Calculated properties

Compound & Space group & experimental value & Functional & Atomic volume [Å^3/atom] \\
\hline
HfZrCrN3 & P3m1 & - & PBEsol & 10.5 \\
La$_{3}$Si$_{2}$N$_{3}$O$_{4}$ & Immm & - & MACE-MPA-0 (machine-learned potential) & 12.1 \\
Sn$_{4}$S$_{7}$Se & Pm & - & LDA & 21.9 \\
α-TeVO$_{4}$ & - & volume 13.41 Å³/atom (diffraction) & PET-OMat-S (machine-learned potential) & 13.3 \\
hexagonal CdS & - & volume 25.12 Å³/atom (diffraction) & PBE+rVV10L & 25.6 \\
baddeleyite-type TaNO & - & volume 10.66 Å³/atom (diffraction) & PET-OMat-S (machine-learned potential) & 10.9 \\
VMnP & P4/nmm & - & MACE-MPA-0 (machine-learned potential) & 11.8 \\
Ru$_{3}$Ni & P-6m2 & - & PET-OMat-S (machine-learned potential) & 13.2 \\
Zn$_{3}$InGaO$_{6}$ & R3m & - & MACE-MPA-0 (machine-learned potential) & 12.3 \\
SnTi$_{2}$N$_{2}$O & I4mm & - & PBEsol & 12.7 \\
Sn$_{4}$S$_{2}$TeSe & Pm & - & r²SCAN+rVV10 & 27.5 \\
In$_{2}$O & Pn-3m & - & PET-OMAD-S (machine-learned potential) & 21.4 \\